Calculations on Co$_{7}$Ni$_{5}$ in Pmm2 (+3% uniaxial strain along [001]) with PBEsol yield a density of electronic states g(E) within roughly 0.4 eV on either side of the Fermi level of 1.158 states/eV per atom, a degree of spin polarisation around E$_{F}$ of -62.58 %, a largest on-site spin moment of 1.698 Bohr magnetons, a total energy per atom referenced to zero strain of 5.747 meV atom⁻¹ and a uniaxial stress (+ tensile, − compressive) of 5.876 GPa.
Calculations on Sc$_{4}$CoCu$_{2}$Ga in R$\bar{3}$m (-2.4% biaxial strain in the (10-10) plane) with r²SCAN yield a volume per atom of 16.4 Å3/atom.
Calculations on GdCu$_{2}$O$_{4}$ in I4$_{1}$/a with PBEsol yield a cell length a of 5.662 Å, a c of 9.575 Å, a density of 7.539 g/cm3 and a mean NN distance of 1.946 Å.
Calculations on RuAsSe in P2$_{1}$/c with PBEsol yield a volume per atom of 17.3 Å3/atom.
Calculations on Ti2Pt3 in Cmcm (+2.4% uniaxial strain along [001]) with MEAM (force field) yield a volume per atom of 15.8 Å3/atom.
Calculations on Au4Si2TeSe5 in Cm with PBEsol (remark: without LO-TO splitting) yield a maximum zone-center phonon frequency (no LO-TO splitting) of 416 cm-1.
With MACE-MPA-0 (machine-learned potential), we obtain for Nb$_{2}$Si$_{5}$C$_{4}$Ge$_{3}$ in R3m (at 1 GPa) a volume per atom of 14.7 Å3/atom.
Calculations on CaSbAsO$_{6}$ in P312 with HSE06 yield a calculated direct band gap of 5.360 eV and a directionally averaged hole effective mass (harmonic mean) of 3.880 m_0.
Calculations on Pd$_{3}$Sn in Fm$\bar{3}$m with BEEF-vdW yield a density of electronic states g(E) within roughly 0.2 eV on either side of the Fermi level of 0.444 states/eV per atom and a mean magnitude of the group velocity on the Fermi surface of 7.950 10⁵ m/s.
With SCAN, we obtain for YGe$_{2}$ in Cmcm (remark: doubtful: it includes the strain energy of another functional's geometry) a formation energy per atom of -0.69 eV per atom.
Calculations on Bi$_{2}$Sb$_{4}$SeTe$_{8}$ in Cm with HSE06+D3 yield a volume per atom of 32.5 Å3/atom.
Calculations on TiBrI$_{2}$ in Ama2 (+1% uniaxial strain along [010]) with r2SCAN+D3(BJ) yield a density of electronic states g(E) within roughly 0.2 eV on either side of the Fermi level of 0.592 states/eV per atom, a degree of spin polarisation around E$_{F}$ of 99.80 %, a largest on-site spin moment of 0.927 Bohr magnetons, a total energy per atom referenced to zero strain of 0.226 meV atom⁻¹ and a uniaxial stress (+ tensile, − compressive) of 0.187 GPa.
With r²SCAN, we obtain for C54 TiGe2 in Fddd (-3% uniaxial strain along [010]) a cell length a of 5.046 Å, a b lattice parameter of 8.364 Å, a c of 8.779 Å, a density of 6.925 g/cm3, a mean NN distance of 2.623 Å and a minimum first-shell distance around Ge of 2.623 Å. When TiGe2 (Fddd) is measured, a = 8.611, b = 5.031, c = 8.789 Å (powder XRD, on the paper's own axes). When unstrained TiGe2 (TiSi2 type, Fddd) is measured, the density is 6.69 g/cm³ (X-ray).
With r2SCAN+D3(BJ), we obtain for C$_{3}$H$_{20}$N$_{4}$Se$_{10}$ in Fmm2 a formation energy per atom of -0.06 eV per atom.
Calculations on Cd$_{2}$TeSO$_{8}$ in P$\bar{4}$m2 with PET-OMAD-S+D3(BJ) (machine-learned potential) yield a volume per atom of 27.2 Å3/atom.
With rVV10, we obtain for AtBr2F in Cmc21 a conduction-band effective mass of 1.03 m_0.
Calculations on Y$_{3}$Ni$_{4}$Zn$_{2}$ in C2/m (on the lattice of Sc3Ni4Zn2) with mBEEF yield a density of electronic states g(E) within roughly 0.2 eV on either side of the Fermi level of 0.463 states/eV per atom.
With PBEsol, we obtain for La$_{3}$Ga$_{5}$SnO$_{14}$ in P321 (-3% biaxial strain in the (0001) plane, other dimensions held) (remark: doubtful) a directionally averaged hole effective mass (harmonic mean) of 3.372 m_0.
With r²SCAN, we obtain for Fe6C3N2 in R-3m (on the lattice of Al6C3N2) a mean NN distance of 1.960 Å and a first-shell ⟨d⟩ at the Fe site of 1.973 Å.
With PBEsol, we obtain for Pd5Cu3 in P4/mmm (on the lattice of Au5Cu3) a stiffness matrix element C33 of 119.0 GPa, a stiffness matrix element C44 of 61.94 GPa, a Poisson's ratio from the Hill-averaged bulk and shear moduli of 0.338, a v$_{L}$ (polycrystal) of 3.891 km s⁻¹, a shear sound speed (polycrystalline) of 1.924 km s⁻¹ and an elastic Debye temperature θ$_{D}$ of 261.2 K.
With SevenNet-l3i5 (machine-learned potential), we obtain for InCdCrBr6 in P312 a lowest Γ-point phonon frequency excluding acoustic modes (imaginary reported as negative) of 30.02 cm-1.
Calculations on Sc4In3N7 in I4/mmm (-0.5% biaxial strain in the (001) plane) with r²SCAN yield a directionally averaged hole effective mass (harmonic mean) of 0.498 m_0, a total energy per atom referenced to zero strain of 0.803 meV atom⁻¹ and a mean in-plane stress σ$_{∥}$ (positive = tensile) of -1.896 GPa.
Calculations on LaScAl$_{2}$O$_{6}$ in P$\bar{3}$m1 with HSE06 yield a calculated VBM–CBM gap of 5.02 eV.
Calculations on CdInBr$_{3}$ in Pnma with r2SCAN+rVV10 yield a directionally averaged hole effective mass (harmonic mean) of 2.508 m_0.